Simulation summary

B20 RuSi / DFT-HSE06 (remark: doubtful: the step to a band edge, which was taken from another method's bands, may not hold here) / theoretical smallest direct gap 0.737 eV [experiment: band gap = 0.26 eV (electrical transport)]